Simulation summary

[DFT (LDA)] tetragonal YScSi (yttrium scandium silicide) in P4/nmm: volume = 21.4 Å³ per atom
[DFT-r2SCAN] rhombohedral WCo3Si4 (tungsten cobalt silicide) in R3: volume = 11.8 Å³ per atom
[DFT (LDA)] trigonal ordered In0.5Al0.5Sb in P3m1: volume = 30.8 Å³ per atom
[PET-OMAD-S (machine-learned potential)] triclinic SrCuAgGeS3Se in P1, at p = 8 GPa: volume = 18.6 Å³ per atom
[DFT-r2SCAN] rhombohedral ordered YSe0.5S0.5 in R3m: volume = 22.7 Å³ per atom
[SevenNet-0+D3(BJ) (machine-learned potential)] MgCdZn2S4 in Cm: volume = 21.5 Å³ per atom
[SCAN] cubic V-Cu compound VCu3 in Pm-3m: volume = 12.5 Å³ per atom
[MACE-MPA-0 (machine-learned potential)] rhombohedral Ca2LaNbO6 (calcium lanthanum niobium oxide) in R3, biaxially strained by +2% in the (0001) plane: volume = 15.2 Å³ per atom
[r²SCAN+SOC] orthorhombic In2Al2NP3 in Pmm2, uniaxial [010] strain of +3%: volume = 20.2 Å³ per atom
[MS-B86bl] hexagonal YRu6P4 (yttrium ruthenium phosphide) in P-6m2: volume = 13.9 Å³ per atom
[BEEF-vdW] hexagonal Lu-Cu-Sn compound LuCuSn in P63/mmc: volume = 21.2 Å³ per atom
[HISS+SOC] orthorhombic ordered In0.25Al0.75P0.5Sb0.25As0.25 in Amm2, at p = 1.5 GPa: volume = 23.6 Å³ per atom
[DFT-r2SCAN] Li2Mg2TlGaO6 in C2, -0.75% biaxial strain in the (001) plane: volume = 9.8 Å³ per atom
[PET-MAD-S 1.6 (machine-learned potential)] TaNb3V4Al4 in Pmm2: volume = 15.6 Å³ per atom
[SCAN] rock-salt MgTe: volume = 26.2 Å³ per atom [experiment: MgTe (P63mc): volume 32.42 Å³/atom (diffraction)]
[DFT-r2SCAN] rhombohedral CuBr3 (copper bromide) in R-3m: volume = 26.3 Å³ per atom